First-principles data

formula  symmetry  system  functional  remark  result  measured
ZrCrN2  P4/mmm  -  PET-OMat-S (machine-learned potential)  -  K<sub>0</sub> 202 GPa  -
InSe<sub>4</sub>V  P2<sub>1</sub>/c, #14  (001)-layered antiferromagnetic order  DFT (PBEsol)  -  volume 20.9 Å3/atom  -
spinel CdLu<sub>2</sub>Se<sub>4</sub>  -  +1.5% biaxial (110) strain at constant perpendicular cell length  DFT (PBEsol)  -  average nearest-neighbor distance 2.705 Å; distance from lutetium to the closest atom in its first coordination shell 2.796 Å; longest Lu bond length in the first coordination shell 2.802 Å  -
ordered Ga<sub>0.5</sub>In<sub>0.5</sub>As<sub>0.5</sub>Sb<sub>0.5</sub>  R3m, #160  -  DFT (LDA)  -  ΔH<sub>f</sub> -0.10 eV atom⁻¹  -
wurtzite cadmium selenide  P6<sub>3</sub>mc, #186  -  Stillinger-Weber (force field)  -  K<sub>0</sub> 54 GPa  bulk modulus = 53 GPa (wurtzite)
CGe<sub>2</sub>Si<sub>4</sub>  Cm, #8  (010)-plane biaxial strain: -3%  DFT (LDA)  -  N(E) within ~0.4 eV of E<sub>F</sub> 0.087 states/eV per atom; average in-plane stress (tensile positive) -7.776 GPa  -
silver chromium diselenide  R3m, #160  -  DFT (PBE)  -  volume 21.4 Å3/atom  volume = 20.66 Å³/atom (4 K, diffraction)
K2CuSb  Cmcm  -  DFT (r2SCAN)  -  a 10.55 Å; lattice constant b 7.896 Å; c-axis lattice parameter 6.242 Å; density ρ 3.367 g/cm^3; average nearest-neighbor distance 3.017 Å; distance from antimony to the closest atom in its first coordination shell 2.501 Å  -
TaTi3Si4  Pmmm  -  PET-OMat-S (machine-learned potential)  -  volume 15.0 Å3/atom  -
InO<sub>6</sub>Sr<sub>2</sub>V  Fm-3m, #225  -  mBJ  -  calculated minimum direct energy gap 2.659 eV  -
PbRu2ZrO6  P4/mmm  -  MACE-MPA-0 (machine-learned potential)  -  volume 12.3 Å3/atom  -
lithium indium oxide  R-3m, #166  -  GW (G₀W₀@PBE)  -  calculated minimum direct energy gap 4.060 eV  -
Ga<sub>2</sub>InO<sub>6</sub>Sc  P-3m1, #164  -  DFT (LDA)  -  m<sub>e</sub>* 0.30 m0  -
O<sub>6</sub>Si<sub>2</sub>Sn  C222, #21  -  hybrid DFT (HSE06)  -  calculated energy band gap 5.00 eV  -
CsCl-type ruthenium monosilicide  -  -  DFT (PBEsol)  -  K<sub>0</sub> 278 GPa  -
MoTiS4  P-3m1  +1.5% biaxial strain in the (0001) plane  PBE+D3(BJ)  -  a 3.266 Å; c-axis lattice parameter 23.60 Å; density ρ 4.143 g/cm^3; average nearest-neighbor distance 2.422 Å; distance from sulfur to the closest atom in its first coordination shell 2.415 Å; longest S bond length in the first coordination shell 2.426 Å  -
Cu<sub>5</sub>NiSn<sub>2</sub>  Pm, #6  +1.6% [001] uniaxial strain  PET-OMat-S (machine-learned potential)  -  volume 14.2 Å3/atom  -
barium metaplumbate  Pm-3m, #221  with the lattice vectors of BaMoO<sub>3</sub>  DFT (PBE)  doubtful  N(E) within ~0.2 eV of E<sub>F</sub> 0.030 states/eV per atom  -
samarium manganite  Pnma, #62  -  PBE+U  -  a 5.940 Å; lattice constant b 7.574 Å; c-axis lattice parameter 5.417 Å  a = 5.787, b = 7.515, c = 5.365 Å (296 K, diffraction, on the paper's own axes)
ordered Cd<sub>2</sub>P<sub>3</sub>I<sub>0.5</sub>Cl<sub>0.5</sub>  C2, #5  (010)-plane biaxial strain: +0.8%  DFT (PBE)  -  hole effective mass m<sub>h</sub>* harmonically averaged over directions 0.535 m0; elastic strain energy 0.519 meV per atom; average in-plane stress (tensile positive) 0.557 GPa  -
CrS<sub>4</sub>Ta  P-6m2, #187  under 0.5 GPa  rev-vdW-DF2  -  a 3.187 Å; c-axis lattice parameter 11.95 Å; density ρ 5.707 g/cm^3; average nearest-neighbor distance 2.387 Å  -
GeBi2Sb2Te7  P3m1  -2.4% biaxial strain in the (0001) plane, other dimensions held  rev-vdW-DF2  -  average nearest-neighbor distance 3.020 Å; distance from tellurium to the closest atom in its first coordination shell 2.965 Å; longest Te bond length in the first coordination shell 3.235 Å  -
Fe2Pt3Ni3  P-4m2  -  DFT (PBEsol)  -  ΔH<sub>f</sub> -0.16 eV atom⁻¹  -
HgMn<sub>3</sub>Te<sub>4</sub>  P-43m, #215  under 2 GPa  PW91  -  largest atomic spin magnetic moment 4.091 μB  -
octalithium silicate  P6<sub>3</sub>cm, #185  sheared by +3% between the [11-20] and [1-100] axes  revTPSS  -  calculated minimum direct energy gap 4.641 eV  -
HfSi<sub>2</sub>Ta  Pmmm, #47  -  DFT (PBEsol)  -  N(E) within ~0.2 eV of E<sub>F</sub> 0.500 states/eV per atom; average v<sub>F</sub> 5.958 10⁵ m/s  -
MgMnOSe  Pm  -  DFT (PBE)  -  a 6.270 Å; lattice constant b 3.321 Å; c-axis lattice parameter 6.470 Å; density ρ 4.699 g/cm^3; average nearest-neighbor distance 2.266 Å; angle β between the conventional lattice vectors a and c 113.9 deg  -
AuCoFePd  Pmmm, #47  -  DFT (PBEsol)  -  longest Co bond length in the first coordination shell 2.691 Å  -
Zr2CO  R-3m  at 7.5 GPa  DFT (PBEsol)  -  N(E) within ~0.2 eV of E<sub>F</sub> 0.286 states/eV per atom; average v<sub>F</sub> 7.147 10⁵ m/s  -
BaSrNb2O6  P4/mmm  +4.5% shear strain between [110] and [001]  DFT (r2SCAN)  -  average nearest-neighbor distance 2.190 Å; distance from niobium to the closest atom in its first coordination shell 2.034 Å; longest Nb bond length in the first coordination shell 2.036 Å  -
AuPd<sub>3</sub>Sn<sub>2</sub>  P-3m1, #164  +1% [1-100] uniaxial strain  DFT (PBE)  -  N(E) within ~0.2 eV of E<sub>F</sub> 0.352 states/eV per atom  -
Pd4SiGe3  I4mm  -  DFT (r2SCAN)  -  N(E) within ~0.2 eV of E<sub>F</sub> 0.242 states/eV per atom  -